{"formula": "ScSbSe2Te", "sg": "R3m, No. 160", "xc": "LDA (VWN)", "directionally averaged hole effective mass (harmonic mean) [m0]": 0.785}
{"formula": "PbBi2Te4", "case": "two-dimensional (2D) nanosheet", "xc": "WC", "electron affinity χ [eV]": 4.49}
{"formula": "TiMoH", "sg": "Cm, No. 8", "xc": "DFT (PBE)", "N(E) within ~0.2 eV of EF [states/eV per atom]": 0.728, "Fermi-surface average of vF [10⁵ m/s]": 3.573}
{"formula": "HfTi3Si3Ge", "sg": "Pm, No. 6", "xc": "PET-OMAD-S (machine-learned potential)", "V/N [Å³/atom]": 15.4}
{"formula": "Ta5Ge3", "sg": "I4/mcm, No. 140", "case": "+1.2% biaxial strain in the (001) plane", "xc": "PET-MAD-S 1.6 (machine-learned potential)", "strain energy Es [meV/atom]": 5.145, "average in-plane stress (tensile positive) [GPa]": 4.150}
{"formula": "TiS", "sg": "P63/mmc", "case": "+3% uniaxial strain along [11-20]", "xc": "DFT (PBE)", "strain energy Es [meV/atom]": 5.637, "uniaxial stress (+ tensile, − compressive) [GPa]": 4.171}
{"formula": "beta-NaFeO2-type magnesium silicon nitride", "case": "+2% uniaxial strain along [100], other dimensions held", "xc": "HSE06@PBE", "calculated band-gap energy [eV]": 5.13, "measured": "unstrained MgSiN2 (wurtzite-type superstructure, orthorhombic, Pna21): band gap 5.6 eV (powder, X-ray absorption and emission spectroscopy)"}
{"formula": "zinc blende gallium phosphide", "sg": "F-43m, No. 216", "xc": "PBE+D3(BJ)", "calculated band-gap energy [eV]": 1.59, "measured": "band gap 2.24 eV (sphalerite, 298 K)"}
{"formula": "Co2Ag3Cu", "sg": "P2/m, No. 10", "case": "at 4.5 GPa", "xc": "MACE-MPA-0 (machine-learned potential)", "V/N [Å³/atom]": 14.4}
{"formula": "TaNbAsP", "sg": "Imm2, No. 44", "case": "-1.5% biaxial strain in the (001) plane", "xc": "DFT (r2SCAN)", "remark": "doubtful: the average over energy may be far from the value at the Fermi level itself, and can even change the other way", "N(E) within ~0.2 eV of EF [states/eV per atom]": 0.143}
{"formula": "cubic tungsten trioxide", "case": "+1.5% biaxial strain in the (001) plane", "xc": "GW (G0W0@PBEsol)", "calculated band-gap energy [eV]": 0.94, "measured": "unstrained WO3 (phase not stated): band gap 2.8 eV (orthorhombic)"}
{"formula": "MoSeTe", "case": "two-dimensional (2D) nanosheet", "xc": "r2SCAN+rVV10", "remark": "doubtful", "N(E) within ~0.2 eV of EF [states/eV per atom]": 0.165}
{"formula": "PtSeTe", "sg": "P3m1, No. 156", "case": "-1.2% uniaxial strain along [11-20]", "xc": "DFT (PBE)", "V/N [Å³/atom]": 24.2}
{"formula": "ordered Hf0.4Zr0.6Se2", "sg": "C2/m, No. 12", "case": "+0.75% uniaxial strain along [010]", "xc": "PET-OMAD-S (machine-learned potential)", "V/N [Å³/atom]": 21.2}
{"formula": "rock-salt LaSe", "sg": "Fm-3m", "xc": "WC", "N(E) within ~0.2 eV of EF [states/eV per atom]": 0.573, "Fermi-surface average of vF [10⁵ m/s]": 7.194}
{"formula": "Sr2SnO4 (strontium orthostannate)", "sg": "I4/mmm, No. 139", "case": "on the lattice of Sr2TiO4", "xc": "DFT (PBEsol)", "calculated band-gap energy [eV]": 3.73, "measured": "unstrained Sr2SnO4 (Cmce): optical gap 4.6 eV (roughly, at an unstated temperature, by optical absorption)"}